Computed values

Q: What does rVV10 give for W2S3Te (P3m1, #156) (uniaxial strain ∥ [11-20]: +1%) (remark: without LO-TO splitting)?
A: The highest Γ-point phonon frequency is 398 cm-1.

Task: estimate the HSEsol result for A15 Mo3Ir (remark: without LO-TO splitting).
Answer: highest Γ-point phonon frequency 226 cm-1

Q: What does MACE-MPA-0 (machine-learned potential) give for Ga3Al2As3P2 (Cm) (remark: without LO-TO splitting)?
A: The highest Γ-point phonon frequency is 410 cm-1.

Task: estimate the PBEsol result for C15 NbCo2 (Fd-3m) (+1% uniaxial strain along [111]) (remark: without LO-TO splitting).
Answer: highest Γ-point phonon frequency 364 cm-1

Task: estimate the PBEsol result for MgSc2O (R-3m) (remark: without LO-TO splitting).
Answer: highest Γ-point phonon frequency 440 cm-1

Q: What does PBEsol give for rutile molybdenum(IV) oxide (strained +3.6% in shear between [110] and [001]) (remark: without LO-TO splitting)?
A: The highest Γ-point phonon frequency is 619 cm-1.
Experiment gives MoO2 (monoclinic, P21/c) a highest zone-centre phonon of 740 cm⁻¹ (film, Raman spectroscopy).

Q: What does HSE06+D3(BJ) give for C6Br4O6Ru2 (C2/m, #12) (2 GPa) (remark: without LO-TO splitting)?
A: The highest Γ-point phonon frequency is 2249 cm-1.

Q: What does PBEsol give for arsenopyrite (iron sulfarsenide) (4.5 GPa) (remark: without LO-TO splitting)?
A: The highest Γ-point phonon frequency is 490 cm-1.

Task: estimate the PET-MAD-S 1.6 (machine-learned potential) result for GaAlO2 (R-3m) (+1.2% uniaxial strain along [1-100]) (remark: without LO-TO splitting).
Answer: highest Γ-point phonon frequency 772 cm-1

Q: What does r2SCAN give for L12 Pt3In (Pm-3m, #221) (remark: without LO-TO splitting)?
A: The highest Γ-point phonon frequency is 182 cm-1.

Q: What does r2SCAN+D3(BJ)-ATM give for TlGaF6 (R-3) (remark: without LO-TO splitting)?
A: The highest Γ-point phonon frequency is 596 cm-1.

Q: What does PBEsol give for SnSi3 (tin silicide) (P-3m1, #164) (remark: without LO-TO splitting)?
A: The highest Γ-point phonon frequency is 466 cm-1.

Q: What does HSE06 give for intermetallic YPd (Cmcm, #63) (remark: without LO-TO splitting)?
A: The highest Γ-point phonon frequency is 168 cm-1.

Task: estimate the r2SCAN result for Co2NiCu3Sn6 (R-3) (remark: without LO-TO splitting).
Answer: highest Γ-point phonon frequency 247 cm-1

Task: estimate the EAM (force field) result for TiTa4Mo (C2/m) (+0.75% uniaxial strain along [100]) (remark: without LO-TO splitting).
Answer: highest Γ-point phonon frequency 239 cm-1

Q: What does PBEsol give for Al2B3N5 (R3m) (remark: without LO-TO splitting)?
A: The highest Γ-point phonon frequency is 1205 cm-1.